Formula, Space group, System, Functional, Calculated VBM–CBM gap [eV], experiment
orthorhombic HfZr₂Pt₄Ge₄, "Immm, no. 71", P = 2 GPa, HSE06, 0.00, -
trigonal Cr₂BiTe₆, "P3̄1m, no. 162", -, HSEsol, 0.00, -
orthorhombic benzene (C₆H₆), -, (010)-plane biaxial strain: +1.5%, MN12-SX, 5.22, unstrained C6H6 (Pbca): band gap = 7.6 eV (lower end of the quoted range of measured gaps)
monoclinic Hg₂SO₄, "P2/c, no. 13", -1.6% strain applied along the [010] axis, HSE06@PBE, 3.00, -
orthorhombic RuSi₂, "Immm, no. 71", -, rSCAN, 0.00, -
rhombohedral CaAu₄Sb₂, "R3̄m, no. 166", -, r2SCAN+rVV10, 0.00, -
trigonal ZrMoSi₂C₄, "P3m1, no. 156", ordered P3m1 structure with 30% unlike-atom pairs, HSE06, 0.00, -
tetragonal AgAlTe₂, "I4̄2d, no. 122", P = 4.5 GPa, DD-r2SCANH, 2.63, "AgAlTe2 (chalcopyrite, I-42d) at ambient pressure: band gap = 2.27 eV (300 K)"